crystal & space group & case & theory & remark & result & expt. \\
\hline
AuCuIn & Cmcm, #63 & - & SevenNet-l3i5 (machine-learned potential) & without LO-TO splitting & highest zone-center phonon frequency 168 cm-1 & - \\
delta-TiH₂(111) surface & - & 12.8 Å film & optB88-vdW & - & calculated band gap 0.00 eV & bulk TiH2 (Fm-3m): band gap 0 eV (metallic, no gap) \\
LiAlS2 & P3m1 & (11-20) surface, 7.5 Å film & PET-MAD-S 1.6 (machine-learned potential) & - & surface energy 0.35 J/m2 & - \\
Mg3SeTe2 & P63mc & In substituting for Mg (next to 1 Se and 3 Te), 1 in 18 & revPBE+D3 & doubtful & net spin moment of the cell 0.333 μB; largest spin moment on one atom 0.095 μB & - \\
LiRh(112̄0) surface & P6̄m2, #187 & 6.6 Å film & PBEsol & - & work function 3.58 eV & - \\
α-GeTe & R3m & (11-20) surface, 4.2 Å film & PW91 & - & calculated band gap 0.57 eV & bulk GeTe (R3m): optical gap 0.8 eV (crystalline, approximate absorption edge, probably Burstein-shifted above the true gap) \\
NbSe₂ & P6₃/mmc, #194 & ultrathin sheet, 1 layer & PBE+D3(BJ) & - & formation energy -0.73 eV/atom & - \\
B2 GaCo & Pm-3m & (110) surface, 16.3 Å film & PBE & - & work function 4.81 eV & - \\
WTi₃C₄ & R3̄m, #166 & neutral point defect V_W, 32-atom cell, from the pure elements & PBEsol & - & formation energy 4.51 eV & - \\
anatase TiO₂(110) surface & - & 5.3 Å film & PET-MAD-S 1.6 (machine-learned potential) & - & surface energy 1.24 J/m2 & TiO2 (anatase, I41/amd): mean surface energy 0.7 J/m² \\
W4S5Se3 & P3m1 & neutral Se vacancy (site 2 of 3), 36-atom cell, from the pure elements & vdW-DF-cx & doubtful: it includes the strain energy of another functional's geometry & formation energy 2.78 eV & - \\
YCoGa₅ & P4/mmm, #123 & point defect Zr_Y, 1 in 4 & PBE & - & density of states within about 0.4 eV of the Fermi level 0.350 states/eV per atom & - \\
NiO₂ & I4/m, #87 & - & LDA & - & calculated band gap 0.35 eV & - \\
Ga₃PAsSb & Imm2, #44 & - & WC & doubtful: the gap is so narrow that the bands may be inverted & mean electron effective mass 0.03 m_e & - \\
Mn₄CoNi₃Al₄Si₄ & P4̄3m, #215 & - & PBEsol & doubtful: it includes the strain energy of another functional's geometry & formation energy -0.48 eV/atom & - \\
wolframite-type ScTaO₄(010) surface & - & 17.0 Å film & PBEsol & - & calculated smallest direct gap 4.076 eV & - \\
ordered Mg₀.₄Zn₀.₆S(112̄0) surface & R3m, #160 & 5.8 Å film & r2SCAN & - & electron affinity 2.95 eV & - \\
L12 Ni₃Fe(111) surface & - & 6.1 Å film & LDA & - & calculated band gap 0.00 eV & - \\
NbWS₂Se₂ & Cm, #8 & point defect Sb_S (next to 2 Nb and 1 W), 1 in 12 & PBE+D3(BJ) & doubtful: the average over energy may be far from the value at the Fermi level itself, and can even change the other way & density of states within about 0.4 eV of the Fermi level 0.433 states/eV per atom & - \\
BaHgO2 & R-3m & (11-20) surface, 6.3 Å film & PBE & - & surface energy 0.37 J/m2 & - \\
Sr₂FeO₃Cl & P4/nmm, #129 & point defect N_O (next to 2 Fe), 8.33% N & PBEsol & - & net spin moment of the cell 16.73 μB; largest spin moment on one atom 3.417 μB & - \\
TaNb2Ru9 & P-3m1 & (0001) surface, 13.3 Å film & PBEsol & - & mean distance to the nearest neighbour 2.644 Å; distance between the film's outermost nuclei 11.00 Å; shortest distance between two atoms 2.596 Å & - \\
Ge₃C & P3m1, #156 & neutral point defect V_Ge (next to 1 C), 36-atom cell, Ge-rich & PET-MAD-S 1.6 (machine-learned potential) & - & formation energy 0.23 eV & - \\
MgSnO₂(010) surface & P2₁/m, #11 & 7.0 Å film & AM05 & - & electron affinity 2.63 eV & - \\